Simulation summary

compound, space group, method, calculated band gap [eV], expt.
Sr2AmZrO6, P4/mmm, HSE06, 2.68, -
Ge3TeSe2, P3m1, HSE06, 0.69, -
SrZrGeO5, C2/c, HSE06, 5.50, -
ZnBe3Se4, R3m, r2SCAN, 2.68, -
BaGa2SiSe6, P1, HSEsol, 2.95, "BaGa2SiSe6 (trigonal, R3): band gap 2.88 eV"
cobalt orthoborate (Co3(BO3)2), Pnnm, r2SCAN, 1.39, -
ZnAlPS, R3m, DD-r2SCANH with spin-orbit coupling, 3.36, -
BaY2Te4, Pnma, HSE06, 1.47, -
CsTlCaO3, Cmcm, DD-r2SCANH with spin-orbit coupling, 3.58, -
chalcopyrite In0.5Ga0.5P, -, an optimally tuned hybrid with spin-orbit coupling, 2.02, In0.5Ga0.5P (phase not stated): band gap 1.8 eV
GdSbTe3, R3m, HSE06, 1.20, -
Ga2SnTe, I-42d, QSGW, 0.82, -
Cs2PtS2, Immm, HSE06, 2.35, -
SrBi2O6, P-31m, an optimally tuned hybrid with spin-orbit coupling, 3.30, optical gap 2.0 eV (diffuse reflectance)
Ba2ZnO3, C2/c, HSE06, 4.44, -
BaSb2O(BO3)2, Cmcm, HSE06, 4.23, -
ordered Mg0.75Hg0.25Se, I-42m, G0W0 with spin-orbit coupling, 3.03, -
Pb2YSbO6, Fm-3m, r2SCAN, 2.92, -
CaFeOSe, Pnma, r2SCANh, 2.63, "band gap 1.83 eV (orthorhombic layered, corner-shared FeSe2O2 tetrahedra, single crystal, 300 K, single-crystal optical absorption)"
orthorhombic CrVO4, Cmcm, HSE06, 3.87, "optical gap 2.62 eV (from a Tauc plot for direct transitions, at room temperature, by optical absorption, on a pressed polycrystalline pellet)"
Fe2Sc2S5, Cmc21, HSE06, 0.90, -
NiSbAs, P213, r2SCAN+rVV10, 0.00, -
ordered Mg0.25Cd0.75Se, P-43m, DD-r2SCANH with spin-orbit coupling, 2.41, -
ordered Mg0.4Zn0.6Se0.2S0.8, I-4m2, HSE06, 3.53, -
Sr5Ta4O15, P-3m1, DD-RSH-CAM with spin-orbit coupling, 5.55, band gap 4.75 eV (powder)
K3NbO(AsO4)2, Pnma, r2SCANh, 4.78, -
SrTa2O6, C2/c, DD-r2SCANH with spin-orbit coupling, 5.87, SrTa2O6 (phase not stated): band gap 4.4 eV (powder)
BiTiO4, P-1, HSE06, 1.97, -
FeSbSe, P21/c, r2SCAN+rVV10, 0.72, -
CdBe2Se3, Fdd2, HSE06, 3.38, -
In3PTe2Se, Pmn21, r2SCAN+rVV10, 0.00, -
PbMg2GeN4, Pmn21, HSE06, 1.80, -